{"formula": "Zn2SnGeO6", "sg": "R3", "case": "-3% biaxial strain in the (0001) plane", "xc": "SevenNet-l3i5 (machine-learned potential)", "volume [Å³/atom]": 10}
{"formula": "C15 SrPd₂", "case": "on the lattice of SrRh2", "xc": "PET-MAD-S 1.6 (machine-learned potential)", "remark": "without LO-TO splitting", "highest zone-center phonon frequency [cm-1]": 256}
{"formula": "trigonal BiSbCl₃I₃", "sg": "#143", "xc": "PBE+D3(BJ)", "mean electron effective mass [m_e]": 0.46}
{"formula": "Ni3TeO6", "sg": "R3", "observed": "ordered moment = 2.03 μB (for Ni, neutron powder diffraction)", "xc": "mBJ", "largest spin moment on one atom [μB]": 1.787}